compound, symmetry, case, method, remark, result, experiment
Pb₃Ge₅, P3m1, -, DFT-r2SCAN, -, formation energy from the elements 0.2 eV/atom, -
AuLi₂AsSe₄, P4̄2m, -, DFT-r2SCAN, doubtful: it includes the strain energy of another functional's geometry, formation energy from the elements -0.5 eV/atom, -
LiZrTa, P6₃/mmc, -, DFT-r2SCAN, -, formation energy from the elements 0.4 eV/atom, -
ScAlP₂, P3m1, -, DFT-HSE06, -, calculated electronic band gap 2.5 eV, -
ScInAl₂O₆, R3, -, MACE-MPA-0 (machine-learned potential), -, bulk modulus K 189 GPa, -
ordered AlP₀.₅As₀.₅, Cm, -, GFN1-xTB (tight binding), -, minimum optical phonon frequency ω_min at the Γ point (imaginary modes negative) 56.78 cm^-1, -
SbNbC₂, -, "two-dimensional structure, -2.4% uniaxial strain in its plane, at right angles to a shortest lattice vector", DFT (LDA), -, hole conductivity effective mass (directional harmonic mean) 0.586 mₑ, -
cubic BaTiO3, Pm-3m, at 6 GPa, rigid-ion Morse (force field), -, cell volume per atom 12 Å3/atom, BaTiO3 (Pm-3m) at ambient pressure: volume 12.86 Å³/atom (diffraction)
Na₂GeO₃ (sodium germanate), Cmc2₁, "+3% biaxial strain in the (001) plane, other dimensions held", DFT-r2SCAN, -, me* 0.43 mₑ, -
ZnS (zinc sulphide), F4̄3m, at 12 GPa, DFT-PBE, -, enthalpy with the R3m phase taken as zero -1.24 meV atom⁻¹, -
Tb₈Gd₄Co₅Bi, Immm, -, PBE+U, -, cell volume per atom 25 Å3/atom, -
rutile TiO2, P42/mnm, -, DFT-PBE, -, calculated electronic band gap 1.8 eV, "band gap 3.1 eV (rutile, bulk)"
PtTe₂ (platinum ditelluride), -, two-dimensional structure, DFT-r2SCAN, -, ionization potential (IP) 4.9 eV, -
TiAlO3, R3c, -, DFT (LDA), -, formation energy from the elements -3.2 eV/atom, -
W2MoN3, P-6m2, -, DFT-PBEsol, -, density of states within about 0.2 eV of the Fermi energy 0.543 states/eV per atom, -
SnCl₂ (stannous chloride), P3̄m1, -, vdW-DF-cx+U, -, cell volume per atom 30 Å3/atom, SnCl2 (Pnma): volume 26.49 Å³/atom (diffraction)